First-principles data

When Ni₅O₄(AsO₄)₂ in C2/m, no. 12 is calculated with r²SCAN, the crystal density is 5.27 g cm⁻³, the energy above the convex hull of competing phases is 39 meV per atom, the cohesive energy of the solid is 4.47 eV per atom and the total density of states (TDOS) at E_F is 0.24 per eV per atom.
We ran a learned potential, quasi-harmonic to first order, on a structure that the potential relaxed and DFT didn't on Ti₅CN₄ in R3̄m, no. 166 and found that its MLIP-predicted c-axis CTE at 300 K is 6.7 10⁻⁶/K. When TiC0.2N0.8 (alloy, Fm-3m) is measured, the linear thermal expansion coefficient is 9.28 10⁻⁶/K (298 to 1273 K, high-temperature powder XRD).